chalcopyrite lithium gallium ditelluride (space group #122)
functional: MS2
cell volume per atom: 29.7 Å³ per atom

scheelite-type BaWO4 (space group I41/a)
functional: PBEsol
optical dielectric constant: 3.55

Hg7InS6Cl5 (space group #2)
functional: r2SCAN+rVV10, corrected for spin-orbit coupling
E_form: -0.62 eV/atom

chalcopyrite CGSe
functional: revTPSS
length of lattice vector a: 5.608 Å
lattice constant c: 11.120 Å
experimental value: a = 5.596, c = 11.004 Å (298 K, X-ray diffraction)